First-principles data

* 2H beta-GaSe, under biaxial strain of +1.6% in the (0001) plane, other dimensions fixed: PBE+D3(BJ) (remark: without LO-TO splitting) top optical phonon 299 cm⁻¹ [measured: unstrained GaSe (hexagonal layered (beta), P63/mmc): highest zone-centre phonon = 306.4 cm⁻¹ (single crystal, Raman scattering)]
* Na3Ag3O2I2 (space group P-4m2, no. 115), under biaxial strain of +2% in the (001) plane, other dimensions fixed: PBEsol mean distance to the nearest neighbour 2.473 Å, shortest distance from Ag to its first shell of neighbours 2.172 Å, longest distance from Ag to its first shell of neighbours 2.373 Å
* In2Ga6Te3Se5 (space group P3m1), at 0.5 GPa: r2SCAN+D3(BJ) volume 27.4 Å³ per atom
* intermetallic MnFeCo2Ni4 (space group Pmm2, no. 25), ε_biax = +1% in the (010) plane: MEAM (force field) volume 11.4 Å³ per atom
* ZrSiC2 (space group Cm, no. 8), -2% [001] uniaxial strain: PET-MAD-S 1.6 (machine-learned potential) energy relative to the unstrained cell 5.473 meV/atom, uniaxial stress, positive in tension -7.030 GPa
* Hg6SeTe5 (space group P3m1, no. 156), shear strain of +1.2% between the [1-100] and [0001] directions: LDA energy relative to the unstrained cell 0.184 meV/atom, shear stress 0.149 GPa
* In2CTe (space group R3m, no. 160), under biaxial strain of +2% in the (0001) plane, other dimensions fixed: PBEsol computed band gap 0.00 eV
* HfZr2N3 (space group P63/mmc): PET-OMat-S (machine-learned potential) lowest optical phonon at the zone centre (negative if imaginary) 62.47 cm⁻¹
* CsLaCl4 (space group R-3m), at 4.5 GPa: PBEsol change in volume -12.49 %
* LiPF6 (space group R-3, no. 148): PBEsol (remark: doubtful) hole mass (harmonic mean over directions) 8.486 m_e
* SrZrO3 (space group Cmcm), -2.25% biaxial strain in the (001) plane: PBEsol lattice constant a 7.957 Å, lattice constant b 8.053 Å, lattice constant c 8.362 Å, density 5.625 g/cm³, mean distance to the nearest neighbour 2.164 Å, shortest distance from Sr to its first shell of neighbours 2.457 Å [measured: unstrained SrZrO3 (Pnma): density = 5.48 g/cm³]
* thortveitite-type In2Ge2O7 (space group C2/m, no. 12), -1% [010] uniaxial strain: HSE06@PBE computed band gap 3.76 eV [measured: unstrained In2Ge2O7 (C2/m): band gap = 4.43 eV]
* intermetallic NiAl2 (space group Fm-3m, no. 225), at the lattice parameters of RhAl2: LDA (VWN) net moment 0.00 μB per atom
* C7Sn (space group P3m1, no. 156): PBEsol volume 7.8 Å³ per atom
* hcp La (space group P63/mmc, no. 194), -1.2% [11-20] uniaxial strain: LDA volume 35.1 Å³ per atom [measured: unstrained La (Fm-3m): volume = 37.03 Å³/atom (diffraction)]
* ordered ZnS0.5Te0.5 (space group P-4m2, no. 115), ε_biax = -0.75% in the (110) plane: GLLB-SC hole mass (harmonic mean over directions) 0.271 m_e
* BaSb2 (space group P21/m): PBE (remark: doubtful) density of states within about 0.2 eV of the Fermi level 0.123 states/eV per atom
* ordered Hf0.4Zr0.2Ti0.4N (space group R3m, no. 160), ε_biax = -1.5% in the (0001) plane: LDA volume 10.2 Å³ per atom
* rocksalt ScN (space group Fm-3m, no. 225): PET-MAD-S 1.6 (machine-learned potential) volume 11.2 Å³ per atom [measured: volume = 11.39 Å³/atom (diffraction)]
* HfAuTeSe (space group R3m, no. 160), under an applied pressure of 8 GPa: revTPSS density of states within about 0.2 eV of the Fermi level 0.583 states/eV per atom, mean Fermi velocity 5.059 10⁵ m/s
* PtZrSSe3, sheet, strained +0.75% along both in-plane axes: PBE (remark: doubtful) ionization potential 5.54 eV
* Li (space group Im-3m, no. 229): PBEsol density of states within about 0.2 eV of the Fermi level 0.484 states/eV per atom, mean Fermi velocity 8.314 10⁵ m/s, shear modulus (Hill average) 4.17 GPa, Young's modulus (Hill average) 11.34 GPa, elastic constant C11 14.40 GPa, elastic constant C12 12.97 GPa [measured: shear modulus = 4.2 GPa (β (bcc, A2)), Young's modulus = 11.7 GPa (bcc), C11 = 13.4 GPa (bcc, single crystal, 195 K, adiabatic), C12 = 11.44 GPa (bcc, single crystal, 298 K)]
* HfTaNbN3 (space group P21/m): PET-OMat-S (machine-learned potential) lowest optical phonon at the zone centre (negative if imaginary) 86.89 cm⁻¹
* intermetallic WCu5 (space group P6322, no. 182): EAM (force field) volume 12.5 Å³ per atom